First-principles data

We ran r2SCAN on intermetallic Sc4PdGa3 (Pmm2) and found that its atomic volume is 19.3 Å³ per atom.
When cotunnite-type PbBr2 is calculated with r2SCAN+rVV10, the atomic volume is 30.2 Å³ per atom. Experiment gives PbBr2 (Pnma) a volume of 30.34 Å³/atom (diffraction).
We ran r2SCAN on KPtIO6 (P312) and found that its atomic volume is 15.6 Å³ per atom.
We ran r2SCAN+rVV10 on CsTlIBr (R3m) and found that its atomic volume is 44.5 Å³ per atom.